- GaMnN₂ (P4̄m2, tetragonal): r²SCAN shear modulus 65 GPa, Young's modulus 173 GPa
- Ru₅Ta₄ (I4/mmm, tetragonal): r²SCAN (remark: the magnetic order is undecided) net magnetic moment 0.15 μB per atom
- TiCu₂BaS₄ (Ama2, orthorhombic), (010) surface: r2SCAN+rVV10 semilocal electron affinity 2.74 eV, semilocal ionisation energy 4.35 eV
- BiV₄O₂₀As₃ (P4̄, tetragonal): r2SCAN+rVV10 shear modulus 29 GPa, Young's modulus 73 GPa
- InIrRuHf (F4̄3m, cubic), (100) surface: GGA-PBEsol work function 3.99 eV
- FeTi15O32 (I-4m2): r2SCAN+U volume 11.4 Å³ per atom
- Sn₃AlPt₄Te₄ (P1, triclinic): r2SCAN+rVV10 bulk modulus 112 GPa
- AlZr₃Ge₂Si₃ (Cmcm, orthorhombic): r²SCAN bulk modulus 123 GPa
- pyrochlore bismuth platinate: an optimally tuned hybrid (PBE-based) tuned share of exact exchange at short range 16.5 %, spread of the Wannier function that it's tuned on 1.60 Å²
- RhTlGeS₄ (R3̄, rhombohedral), (0001) surface: r²SCAN ionization potential 5.38 eV
- BaS₂ (barium disulfide) (C2/c, monoclinic): HSE computed least direct gap 2.75 eV, computed band gap with spin-orbit coupling 2.72 eV [observed: BaS2 (C2/c): band gap = 2.7 eV (film, 295 K, optical transmission)]
- Ti₃Cr₃In₂Tl₄Se₁₆ (P1̄, triclinic): r²SCAN formation energy -0.85 eV per atom